First-principles data

ZrSiS$_4$ (I4$_1$/amd) (at 2 GPa) was studied in HSE06, where its atomic volume equals 20.6 Å³/atom.
In the lab, NdCuGa3 (I4mm) shows a volume of 18.29 Å³/atom (200 K, diffraction). NdCuGa3 (I4mm) was studied in MACE-MPA-0 (machine-learned potential), where its atomic volume equals 18.9 Å³/atom.
As measured, Cu (Fm-3m) has a volume of 11.79 Å³/atom (293 K, diffraction). Cu (Fm-3m) was studied in vdW-DF-cx, where its atomic volume equals 11.5 Å³/atom.
Within r²SCAN, ZnPb$_4$SeTe$_4$ (I4/mmm) is found to have an atomic volume of 32.8 Å³/atom.
Within rev-vdW-DF2, iron nickel selenide (FeNiSe) (P-3m1) is found to have an atomic volume of 15.5 Å³/atom.
Within r²SCAN, Ti3SbO2 (P-3m1) (at 9 GPa) is found to have an atomic volume of 12.2 Å³/atom.
Cd$_3$SnSTe$_3$ (P3m1) (+0.8% biaxial strain in the (11-20) plane) was studied in SevenNet-0 (machine-learned potential), where its atomic volume equals 35.5 Å³/atom.
Within PBEsol, Lu2SSe2 (C2/m) (C2/m order) (remark: doubtful: it relaxed to a cell whose proportions differ from the given one's by over 8%) is found to have an atomic volume of 25.7 Å³/atom.
Tl$_4$F$_3$Br (Pmmm) was studied in SevenNet-l3i5 (machine-learned potential), where its atomic volume equals 27.0 Å³/atom.
gallium aluminum nitride (Ga$_5$AlN$_6$) (Pmm2) was studied in PET-OMat-S (machine-learned potential), where its atomic volume equals 11.6 Å³/atom.
Within MACE-MPA-0 (machine-learned potential), Sn$_2$Pd$_3$Ni$_5$Sr$_4$Ge$_6$ (Fmm2) is found to have an atomic volume of 19.5 Å³/atom.
ScBN$_2$ (P-6m2) was studied in rev-vdW-DF2, where its atomic volume equals 10.2 Å³/atom.